DFT results

Formula; Symmetry; System; observed; Functional; V/N [Å³ per atom]
MgHg2Be2Te5; R3m; -; -; r²SCAN; 29.9
CsScMnI6; P312; -; -; PBEsol; 45.0
MgScAl6; P4/mmm; -; -; r²SCAN; 17.2
Pd2Co3Pt2Ni; I-4m2; -0.75% biaxial strain in the (100) plane; -; EAM (force field); 12.8
Nb3Mo13; Amm2; -; -; PBEsol; 15.7
CsLaSTe; R3m; -; -; r²SCAN; 37.9
TaSn; F-43m; -; -; WC; 30.3
Sc2VAsO8; Amm2; +1.5% biaxial strain in the (001) plane; -; r²SCAN; 13.2
Sr2TeSeV4O16; C2/m; +1% uniaxial strain along [100]; -; r²SCAN; 15.2
AuCd2AlTe4; I-42m; -; -; AM05; 32.0
Y3ZrRh4; P4/mmm; -2% biaxial strain in the (001) plane; -; r²SCAN; 19.0
C6H14Cl2N2O2Zn; P-1; at 3 GPa; C6H14Cl2N2O2Zn (P-1) at ambient pressure: volume 11.14 Å³/atom (150 K, diffraction); r2SCAN+D3(BJ); 8.9